DFT results

vulcanite (CuTe) (Pmmn), sheet, 2 layers
functional: r2SCAN+D4
work function φ: 4.5 eV

PtCuAl4 (I422)
functional: EAM (force field)
volume per atom: 16 Å³/atom

Sn2S3Se (P1)
functional: DFT (PBEsol)
average ε_∞: 6.442
n_∞ (orientational average): 2.538

TiVGe2(100) surface (Imm2), 9.5 Å film
functional: DFT (PBEsol)
computed bandgap: 0.0 eV

pyrite-type NiS2 (Pa-3), neutral Ni vacancy, 24-atom cell
functional: DFT (PBEsol)
D(E) averaged from about 0.4 eV below to about 0.4 eV above E_F: 0.671 states/eV per atom

Li4C2PN3 (Amm2), (110) surface, 6.0 Å film
functional: DFT (PBE)
computed bandgap: 3.0 eV

MoPI (P63mc)
functional: r2SCAN+rVV10
ΔE_f: -0.1 eV atom⁻¹

CsRbSCl6 (F-43m), Ga incorporated on the S sublattice, 1 in 4
functional: DFT (PBEsol)
lattice constant a: 9.995 angstrom
mean dopant–neighbour distance over the 6 closest atoms: 2.377 angstrom
volume change per atom: -0.442 %

CuPt-ordered InGaSb2 (R3m), (11-20) surface, 6.8 Å film
functional: PBE+D3
electron affinity χ: 4.4 eV

Sn2SeTe(11-20) surface (R-3m), 6.5 Å film
functional: DFT (PBEsol)
mean distance to the closest neighbouring atom: 2.926 angstrom
vertical distance between the film's topmost and bottommost nuclei: 4.308 angstrom
shortest interatomic distance: 2.868 angstrom

zinc-blende gallium arsenide (F-43m)
functional: WC
computed bandgap: 0.3 eV
expt.: band gap = 1.42 eV (298 K, direct)

CsKBr2, (11-20) surface slab, about 7 Å thick, with Na for the outermost Cs
functional: PBE0@PBE
electron affinity χ: 1.6 eV

PdNiAlBi(100) surface (Pmn21), 12.5 Å film
functional: DFT (PBE)
mean distance to the closest neighbouring atom: 2.543 angstrom
vertical distance between the film's topmost and bottommost nuclei: 10.80 angstrom
shortest interatomic distance: 2.398 angstrom

Cs2Se (Pnma), (001) surface, 10.7 Å film
functional: DFT (PBEsol)
electron affinity χ: 1.2 eV

silica(110) surface (I-4), 6.3 Å film
functional: PBE0@PBE
computed lowest direct band-gap energy E_dir: 6.095 eV
expt.: bulk SiO2 (P42/mnm): optical gap = 8.75 eV (single crystal, 290 K, optical absorption threshold)

AuIn2Sn2(010) surface (Fmm2), 4.9 Å film
functional: DFT (PBEsol)
surface energy: 0.5 J m-2